{"compound": "ordered Ta0.5Nb1.5WZn", "space_group": "I4mm, no. 107", "method": "PBEsol", "formation energy [eV/atom]": -0.02}
{"compound": "ordered Mg0.75Zn0.25O", "space_group": "C2/m, no. 12", "method": "PBEsol", "formation energy [eV/atom]": -2.42}
{"compound": "In2BAlSb2P2", "space_group": "P1, no. 1", "method": "PET-OMat-S (machine-learned potential)", "formation energy [eV/atom]": -0.07}
{"compound": "Mn3Ge", "space_group": "P63/mmc, no. 194", "method": "LDA", "remark": "doubtful: it includes the strain energy of another functional's geometry", "formation energy [eV/atom]": -0.03}
{"compound": "AlGaCu", "space_group": "F-43m, no. 216", "method": "r2SCAN", "formation energy [eV/atom]": -0.17}
{"compound": "Zn3BeSeTe3", "space_group": "Pmm2, no. 25", "method": "PBEsol", "formation energy [eV/atom]": -0.43}
{"compound": "CdCa2O3", "space_group": "Immm, no. 71", "method": "r2SCAN", "formation energy [eV/atom]": -2.30}
{"compound": "Ag2In", "space_group": "C2/c", "method": "PBEsol", "formation energy [eV/atom]": -0.06}
{"compound": "SrI2", "space_group": "R-3m, no. 166", "method": "rev-vdW-DF2", "formation energy [eV/atom]": -2.03, "measured": "SrI2 (Pbca): formation enthalpy -562 kJ/mol (quoted from a thermochemical compilation)"}
{"compound": "Ca2AuIn", "space_group": "P4/mmm", "method": "TPSS", "formation energy [eV/atom]": -0.59}
{"compound": "Tl2Sr3As4", "space_group": "C2/m, no. 12", "method": "AM05", "remark": "doubtful: it includes the strain energy of another functional's geometry", "formation energy [eV/atom]": -0.71}
{"compound": "IrPtMo6", "space_group": "Pm-3, no. 200", "method": "PET-OMAD-S (machine-learned potential)", "formation energy [eV/atom]": -0.10}
{"compound": "ordered Sr1.5Ca0.5Li", "space_group": "P4/mmm, no. 123", "method": "SevenNet-0 (machine-learned potential)", "formation energy [eV/atom]": 0.02}
{"compound": "PtTa", "space_group": "P4/mmm, no. 123", "method": "PBEsol", "formation energy [eV/atom]": -0.67}
{"compound": "Hf3TaAs", "space_group": "Pm-3m", "method": "PBEsol", "formation energy [eV/atom]": 0.40}
{"compound": "YScNi2Al4", "space_group": "Amm2", "method": "MACE-MPA-0 (machine-learned potential)", "formation energy [eV/atom]": -0.64}
{"compound": "ordered Ba0.75Ca0.25", "space_group": "Fm-3m, no. 225", "method": "PBEsol", "formation energy [eV/atom]": 0.02}
{"compound": "In3BP4", "space_group": "P-4m2", "method": "r2SCAN", "formation energy [eV/atom]": -0.10}
{"compound": "Ca2Zn2SiAl", "space_group": "P-6m2, no. 187", "method": "SG4", "formation energy [eV/atom]": -0.30}
{"compound": "AlTlZnSeTe3", "space_group": "P1, no. 1", "method": "r2SCAN", "formation energy [eV/atom]": -0.48}
{"compound": "GaTi3", "space_group": "Pm-3n, no. 223", "method": "r2SCAN", "formation energy [eV/atom]": -0.34}
{"compound": "HIrS2", "space_group": "P3m1, no. 156", "method": "r2SCAN", "formation energy [eV/atom]": -0.37}
{"compound": "NaCuS", "space_group": "P-6m2", "method": "SG4", "formation energy [eV/atom]": -0.60}
{"compound": "RbCsTe", "space_group": "F-43m, no. 216", "method": "r2SCAN+rVV10", "formation energy [eV/atom]": -1.20}
{"compound": "Al3Hg3S3IBr2", "space_group": "P31m, no. 157", "method": "optB88-vdW", "formation energy [eV/atom]": -0.98}
{"compound": "ordered In0.75Ga0.25Sb", "space_group": "I-42m, no. 121", "method": "PET-OMat-S (machine-learned potential)", "formation energy [eV/atom]": -0.11}
{"compound": "Cs3LuBrCl5", "space_group": "P1", "method": "r2SCAN+D3(BJ)-ATM+SOC", "formation energy [eV/atom]": -2.47}
{"compound": "Zn3Pb2S2Se3", "space_group": "R3m, no. 160", "method": "r2SCAN", "formation energy [eV/atom]": -0.68}
{"compound": "Be2Zn4S2TeSe3", "space_group": "C2", "method": "PET-MAD-S 1.6 (machine-learned potential)", "formation energy [eV/atom]": -0.86}
{"compound": "PdV2SrSe8", "space_group": "P-3, no. 147", "method": "SOGGA11", "remark": "doubtful: it includes the strain energy of another functional's geometry", "formation energy [eV/atom]": -0.38}
{"compound": "CrN2", "space_group": "P63/mmc, no. 194", "method": "MS2", "formation energy [eV/atom]": -0.27}
{"compound": "Ga2ZnO4", "space_group": "Imma, no. 74", "method": "PBEsol+D3(BJ)", "remark": "doubtful: it includes the strain energy of another functional's geometry", "formation energy [eV/atom]": -2.00}